evGW0@PBEsol predicts that alpha-silver aluminium oxide ((10-10) in-plane biaxial strain of +1.5%) has a calculated band gap of 2.48 eV. Measurements on unstrained AgAlO2 (R-3m) find an optical gap of 3.6 eV (powder, diffuse reflectance).

SCAN+rVV10 gives AcHgO6I (P312, #149) ((0001) in-plane biaxial strain of -3%) a calculated band gap of 2.02 eV.

RS-DDH predicts that Cs3NaMoWO8 (P3m1) (-1% biaxial strain in the (0001) plane) has a calculated band gap of 7.87 eV.

r2SCAN meta-GGA predicts that MgZnO2 (P4/mmm) (at 15 GPa) has a calculated band gap of 2.70 eV. Measurements on Mg0.5Zn0.5O (alloy) find a band gap of 4.5 eV (film).

HSE06 hybrid DFT gives wurtzite indium monoarsenide (P63mc, #186) a calculated band gap of 0.44 eV. When InAs (wurtzite, P63mc) is measured, the band gap is 0.44 eV (nanostructure, 300 K, polarized photocurrent spectroscopy).

optB88-vdW predicts that ordered Ga0.4Al0.6P0.6As0.4 (R3m, #160) (+1% biaxial strain in (0001), no Poisson relaxation) has a calculated band gap of 1.28 eV.

rev-vdW-DF2 predicts that TaNiAl2 (P4/mmm) has a calculated band gap of 0.00 eV.

HISS gives Ga3Al2P2Sb3 (R3m) (+4.5% shear strain between [11-20] and [1-100]) a calculated band gap of 0.64 eV.

r2SCAN meta-GGA predicts that tetragonal monostrontium ruthenate (I4/mcm, #140) ((110) in-plane biaxial strain of -1%) has a calculated band gap of 0.00 eV. Measurements on unstrained SrRuO3 (phase not stated) find a band gap of 0 eV (metallic, no gap).

HSE03 predicts that In2PAs (R3m) has a calculated band gap of 0.58 eV.

optB88-vdW predicts that PtSn4 (Ccce, #68) has a calculated band gap of 0.00 eV. Experiment gives it a band gap of 0 eV (orthorhombic PtSn4 type, metallic, no gap).

HISS predicts that NbNi4 (I4/m, #87) has a calculated band gap of 0.00 eV.

HSEsol gives CaC6 (R-3m, #166) a calculated band gap of 0.00 eV. As measured, it has a band gap of 0 eV (a metal, no gap).

HLE17 gives MgZn2O3 (I-4m2, #119) ((110) in-plane biaxial strain of -2.25%) a calculated band gap of 2.95 eV. Experiment gives MgZn2O3 (alloy, P63mc) a band gap of 3.99 eV (film, optical transmission).

DFT (PBEsol) predicts that Mg2HgZn3Te6 (P3m1, #156) has a calculated band gap of 0.57 eV.

HSE06 hybrid DFT predicts that LaLuCN2O2 (P3m1, #156) has a calculated band gap of 5.12 eV.

DFT (PBEsol) gives YScCu2Ga2 (P-3m1, #164) a calculated band gap of 0.00 eV.

TM predicts that magnesium monoxide (MgO) (P42/mnm, #136) has a calculated band gap of 3.40 eV. As measured, MgO (NaCl type, Fm-3m) has a band gap of 8.0 eV.

MS-B86bl predicts that NbTi5C6 (P-3m1, #164) has a calculated band gap of 0.00 eV.

r2SCAN50+SOC gives Cd3Hg2STe4 (R3m) a calculated band gap of 2.37 eV.

HISS predicts that Ti4SiCN2 (Pmm2, #25) (in the Mo4SiCN2 lattice) has a calculated band gap of 0.00 eV.

AM05 gives Cd3Zn3S2Te4 (Cm, #8) ((001) in-plane biaxial strain of +1.5%) a calculated band gap of 0.19 eV.

TASK predicts that ordered Mg0.25Cd0.25Zn0.5O (I-4m2, #119) ((001) in-plane biaxial strain of +2%) has a calculated band gap of 1.81 eV.

WC predicts that Mg2CuGaS4 (I-42m, #121) has a calculated band gap of 1.49 eV.

PBEsol+DMFT predicts that MgCu2Zn2O5 (R3m, #160) has a calculated band gap of 2.96 eV.

TASK gives Al2NP (P-4m2, #115) (-1.6% [100] uniaxial strain) a calculated band gap of 0.00 eV.

OFR2 predicts that fct iron platinum (under 12 GPa pressure) has a calculated band gap of 0.00 eV.

CAM-B3LYP gives Sr2H4Se3S (Cm, #8) a calculated band gap of 6.92 eV.

B1WC gives Ba3In2O5Se (P4/mmm, #123) a calculated band gap of 1.35 eV.

HSE06 hybrid DFT predicts that YAgSe2 (P-3m1, #164) has a calculated band gap of 1.97 eV.

HISS predicts that CdAlSbO (Cm, #8) has a calculated band gap of 0.00 eV.

HSE06 hybrid DFT gives K3AgBr3I (Cm, #8) a calculated band gap of 3.92 eV.